According to SCAN, PbCl2-type thorium disulfide has a volume per atom of 22 Å^3/atom. Measurements on it find a volume of 22.25 Å³/atom (diffraction).
According to RPBE, orthorhombic BaBr2 (space group Pnma) has a volume per atom of 39 Å^3/atom. Experiment gives BaBr2 (Pnma) a volume of 33.90 Å³/atom (diffraction).